Computed values

Compound & Symmetry & Method & Remark & Incompressibility [GPa] & observed \\
\hline
Al2InGa3P6 & Cm & GFN1-xTB (tight binding) & - & 71 & - \\
SnSi3Ge4 & P-43m & PET-OMat-S (machine-learned potential) & - & 63 & - \\
Mn2CoNiP2 & P21/m & PET-OMat-S (machine-learned potential) & - & 175 & - \\
Na2BiSbO4 & C2 & MACE-MPA-0 (machine-learned potential) & - & 37 & - \\
Ge2TeSe & R3m & DFT (PBEsol) & - & 47 & Ge2TeSe (alloy, R3m): bulk modulus 43 GPa (synchrotron powder XRD in a diamond anvil cell) \\
HfZr2Ni3Al3 & Amm2 & PET-OMat-S (machine-learned potential) & - & 133 & - \\
Co3Cu & Pm-3m & MEAM (force field) & - & 177 & - \\
SnSi7Ge8 & F-43m & DFT (r2SCAN) & - & 79 & - \\
MgZnHg2Te4 & I-4 & SevenNet-l3i5 (machine-learned potential) & - & 36 & - \\
Zn4S3O & P-43m & PET-OMAD-S+D3(BJ) (machine-learned potential) & - & 94 & - \\
NaBaSrO6Cl & F-43m & PBE+D3(BJ) & - & 101 & - \\
Cs3KSe6 & Cm & PET-MAD-S 1.6 (machine-learned potential) & - & 12 & - \\
Y2CdZrO6 & P21/c & MACE-MPA-0 (machine-learned potential) & - & 111 & - \\
Al2InGaN4 & Pm & DFT (PBE) & - & 166 & - \\
HfZr2N3 & P-3m1 & PET-OMAD-S (machine-learned potential) & - & 251 & - \\
AlGa3Sb2As2 & Fmm2 & DFT (PBE) & - & 50 & - \\
HgZn4Se4Te & Imm2 & Stillinger-Weber (force field) & - & 67 & - \\
TiNiSi & F-43m & MACE-MPA-0+D3(BJ) (machine-learned potential) & - & 160 & - \\
Sn2Si3Ge5 & C2 & MACE-MPA-0 (machine-learned potential) & - & 61 & - \\
PdPt3GeSi3 & Pm & PET-MAD-S 1.6 (machine-learned potential) & - & 157 & - \\
W2MoSi6 & C2/m & MACE-MPA-0 (machine-learned potential) & - & 289 & - \\
Sc3In2N5 & C2/m & SevenNet-l3i5 (machine-learned potential) & - & 181 & - \\
Al2NP & P3m1 & DFT (PBE) & - & 111 & - \\
MgScGaO4 & R3m & DFT (PBEsol) & - & 168 & - \\
BiSbSe3 & R3m & PET-OMat-S+D3(BJ) (machine-learned potential) & - & 39 & - \\
ScCu2InO4 & P-3m1 & DFT-LDA & - & 154 & - \\
B2 LiMg & Pm-3m & DFT (PBEsol) & - & 27 & - \\
TaNb3N4 & Imm2 & SevenNet-0 (machine-learned potential) & - & 305 & - \\
In6AlP2As5 & Cm & PET-OMAD-S+D3(BJ) (machine-learned potential) & - & 64 & - \\
ZrMoN2 & P-6m2 & PET-OMat-S (machine-learned potential) & - & 276 & - \\
Ta3Fe & Fm-3m & DFT (r2SCAN) & - & 216 & - \\
BaSrTiSnO6 & Pmm2 & rigid-ion Morse (force field) & doubtful & 160 & - \\